Crystal  Symmetry  System  observed  Functional  Remark  Result
rhombohedral CdZn4O2Te3  R3m  -  -  r2SCAN+D3(BJ)  -  volume 22.0 Å^3/atom
Ca2RuRhGe2  P-4m2  -  -  PET-OMat-S (machine-learned potential)  -  compression modulus 64 GPa
Zr2CuGe  P4/mmm  -  -  PBEsol  -  compression modulus 130 GPa
monoclinic Pb3Se4  C2/m  -  -  PET-OMAD-S (machine-learned potential)  -  volume 29.6 Å^3/atom
hexagonal InBiO2  P63/mmc  -  -  BEEF-vdW  -  lowest q = 0 optical phonon frequency ν_opt (minus sign if imaginary) 35.18 cm^-1
tetragonal VRuAu2  P4/mmm  -  -  r2SCAN  doubtful  average DOS within approximately ±0.4 eV of the Fermi level 0.590 states/eV per atom; spin polarization ratio near the Fermi energy 78.77 %; maximum zone-centre vibrational frequency of the computational cell 224.7 cm^-1; largest single-site spin moment (m_max) 2.037 Bohr magnetons
monoclinic KNa2TlBrCl3  Pm  -  -  PBEsol  -  calculated minimum direct band gap 3.636 eV
Li2YScSe3S  Pm  -  -  r2SCAN  -  direction-averaged hole mass mh (harmonic mean) 0.590 mₑ; maximum zone-centre vibrational frequency of the computational cell 312.7 cm^-1; ΔH_mix relative to Li2YScSe4 (P2/m) and Li2YScS4 (P2/m) 1.994 meV atom⁻¹
YGaAl2N4  Pmm2  +3.6% uniaxial strain along [010], other dimensions held  -  r2SCAN  -  E_strained − E_unstrained 14.21 meV atom⁻¹; uniaxial stress (+ tensile, − compressive) 9.927 GPa
hexagonal CrSnO2  P63/mmc  -  -  LDA+SOC  -  calculated bandgap 0.00 eV
trigonal InGa5As6  P31m  -  -  PET-OMAD-S (machine-learned potential)  -  modulus of rigidity (Hill average) 34.88 GPa; E_Hill 88.12 GPa; C11 111.1 GPa; C12 45.14 GPa; C13 28.47 GPa; C33 131.8 GPa
tetragonal MgCdZn2S4  I-42m  -  -  r2SCAN+D3(BJ)  -  ⟨ε∞⟩ 4.973; n_avg (long-wavelength limit, mean over directions) 2.230; signed birefringence (nε − nω) -0.005
cubic Bi3GaO  Pm-3m  -  -  vdW-DF3-opt1  -  average DOS within approximately ±0.2 eV of the Fermi level 0.925 states/eV per atom
rhombohedral LaY3O6  R3  -  -  PBEsol  -  static εr 17.9
platinum  -  -  volume = 15.09 Å³/atom (diffraction)  GFN1-xTB (tight binding)  -  volume 17.3 Å^3/atom
tetragonal AuLiCuPSe4  I-4  +1.5% uniaxial strain along [001]  -  PET-MAD-S 1.6 (machine-learned potential)  -  E_strained − E_unstrained 0.507 meV atom⁻¹; uniaxial stress (+ tensile, − compressive) 0.495 GPa
monoclinic Ga2Al2As2PSb  P2  -  -  optPBE-vdW  -  volume 24.7 Å^3/atom
Al4PAs3  Pmm2  -  -  LDA  doubtful  direction-averaged hole mass mh (harmonic mean) 0.282 mₑ
NaYF4  P4/mmm  -  -  TPSS  -  calculated bandgap 7.64 eV
hexagonal Ti4GeC2Sb  P-6m2  -  -  LAK  -  average DOS within approximately ±0.2 eV of the Fermi level 0.509 states/eV per atom
monoclinic RbKTl2Br4  P2/m  -  -  mBEEF  -  volume 39.6 Å^3/atom
TiIrPtNi  Pmmm  -  -  LAK  -  average DOS within approximately ±0.2 eV of the Fermi level 0.743 states/eV per atom; mean magnitude of the group velocity on the Fermi surface 2.862 10⁵ m/s
tetragonal W3Fe5  P4/mmm  -  -  PBEsol  -  volume 12.6 Å^3/atom
tetragonal Rb2MoF4Br2  I4/mmm  -  -  r2SCAN  without LO-TO splitting  highest-frequency Γ mode without LO–TO splitting 585 cm^-1
BaHfBi2O8  C2/m  -  -  r2SCAN  doubtful  static εr 19.6
BaGa2H2  P-3m1  -  -  PBEsol  doubtful  direction-averaged Drude plasma frequency 1.544 eV; Drude ħω_p (ab-plane component) 1.625 eV; c-axis Drude plasma frequency 1.367 eV; direction-averaged resistivity scaling figure of merit (ρ0λ) 121.8 10⁻¹⁶ Ω m²; resistivity–mean free path product in the basal plane 112.0 10⁻¹⁶ Ω m²; out-of-plane (c-axis) ρλ product 147.9 10⁻¹⁶ Ω m²
monoclinic KAgZn3O4  Cm  +1.6% biaxial strain in the (010) plane  -  HLE17  -  calculated minimum direct band gap 1.276 eV
rhombohedral KNa2P  R3m  -  -  PET-MAD-S 1.6 (machine-learned potential)  -  compression modulus 16 GPa
tetragonal Ti4CoPd  P4/mmm  -  -  r2SCAN  -  average DOS within approximately ±0.2 eV of the Fermi level 0.664 states/eV per atom; spin polarization ratio near the Fermi energy 7.01 %; largest single-site spin moment (m_max) 1.247 Bohr magnetons
monoclinic SrZrAs2O8  C2/m  -  -  HSE06  -  calculated bandgap 5.43 eV
monoclinic MoAsP  C2/m  -  -  SOGGA  -  average DOS within approximately ±0.2 eV of the Fermi level 0.338 states/eV per atom
rhombohedral Ca2AlBiO6  R3  -  -  PBEsol+D3  -  electron band mass 0.53 mₑ